DFT results

Crystal, Space group, System, Method, Result, measured
SnMnI4, No. 13, -, r2SCAN+U+rVV10, largest site-resolved magnetic moment 4.64 μ_B; magnetization 0.00 T; E(lowest non-FM order) − E(FM) -1 meV per magnetic atom, -
ZrMnO3, No. 161, -, r2SCAN+U, largest site-resolved magnetic moment 4.17 μ_B; magnetization 0.00 T; E(lowest non-FM order) − E(FM) -28 meV per magnetic atom, -
In2BiP, I-42d, -, r2SCAN+rVV10, crystal density 6.29 g cm⁻³; energy above the convex hull of competing phases 37 meV atom⁻¹; cohesion energy 3.00 eV/atom; total density of states (TDOS) at E_F 0.00 per eV per atom, -
Mn2LaSi2, No. 139, (105) facet, r2SCAN meta-GGA, specific surface energy 1.4 J/m², -
Zn3CdSe4, No. 31, -, HSE06 hybrid DFT, calculated minimum direct band gap 2.20 eV; calculated energy gap including spin-orbit interaction 2.07 eV, "Zn3CdSe4 (alloy, F-43m): band gap 2.46 eV (film, 15 K, photoluminescence)"
Ni16Mg7PbO32, No. 5, -, r2SCAN+U, formation energy per atom -1.5 eV/atom, -
SnHgCuAgTe4, No. 82, -, r2SCAN meta-GGA, formation energy per atom -0.2 eV/atom, -
MnMgLa2O6, No. 148, -, r2SCAN+U, crystal density 6.45 g cm⁻³; energy above the convex hull of competing phases -76 meV atom⁻¹, -